Computed values

Compound  Space group  Method  Mean atomic volume [Å³ per atom]  measured
PbMnCr2O8  C2/m  r2SCAN+U  14.7  -
Li2CdSnBr6  #146  r2SCAN+rVV10  26.9  -
Ce8TaS17  #12  r2SCAN  23.3  -
SrMg2Sn2  #139  r2SCAN  28.2  -
Cs2KMnI6  #164  r2SCAN+U+rVV10  46.2  -
C12H14O2S  #2  r2SCAN+rVV10  8.9  -
K2BiPuO6  #225  r2SCAN  15.9  -
AgUSe3  #148  r2SCAN+rVV10  26.4  -
Ca3Co2Si4O14  #8  r2SCAN+U  13.4  -
Mn2RuZnN  #123  r2SCAN  12.3  -
marcasite-type NiSe2  #58  r2SCAN  18.7  NiSe2 (Pa-3): volume 17.65 Å³/atom (diffraction)
LiYb2F7  Cmm2  r2SCAN  16.0  -
YFe2AlC  #63  r2SCAN  14.3  -
gibbsite Al(OH)3  -  r2SCAN+rVV10  7.4  volume 7.64 Å³/atom (diffraction)
IrAu2Zn8  Immm  r2SCAN  15.2  -
AgTeBr  #11  r2SCAN+rVV10  28.8  -